{"compound": "monoclinic hafnium titanate", "space_group": "P2/c", "system": "(001) surface plane, 5.1 Å film", "method": "HSE06", "calculated lowest direct band-gap energy E_dir [eV]": 4.458}
{"compound": "silicon(IV) oxide", "system": "(001) surface slab, about 9 Å thick", "method": "HSEsol", "calculated lowest direct band-gap energy E_dir [eV]": 5.224}
{"compound": "hexagonal trirubidium antimonide", "space_group": "P6₃/mmc", "system": "(0001) surface plane, 22.3 Å film", "method": "HSE06@PBE", "calculated lowest direct band-gap energy E_dir [eV]": 0.892, "observed": "Rb3Sb (cubic, Li3Bi type, Fm-3m): band gap 1.0 eV (p-type)"}
{"compound": "orthorhombic Ge1 O4 Si1", "space_group": "C222₁", "system": "(110) surface plane, 5.0 Å film", "method": "PBEsol", "calculated lowest direct band-gap energy E_dir [eV]": 4.341}
{"compound": "wurtzite GaN", "space_group": "P63mc", "method": "HSE06@PBE", "calculated lowest direct band-gap energy E_dir [eV]": 2.918, "observed": "band gap 3.39 eV (2H, direct)"}
{"compound": "rhombohedral lithium gallium disulfide", "space_group": "R3m", "method": "HSE06@PBE", "calculated lowest direct band-gap energy E_dir [eV]": 2.464, "observed": "LiGaS2 (orthorhombic Pna21): band gap 4.15 eV (single crystal, optical absorption)"}
{"compound": "rhombohedral Ge1 Sb2 Se4", "space_group": "R3̄m", "system": "(112̄0) surface plane, 3.8 Å film", "method": "PBEsol", "calculated lowest direct band-gap energy E_dir [eV]": 1.278}
{"compound": "rhombohedral As4 Ga4 In1 Sb1", "space_group": "R3m", "system": "(112̄0) surface plane, 4.1 Å film", "method": "HSEsol", "calculated lowest direct band-gap energy E_dir [eV]": 2.248}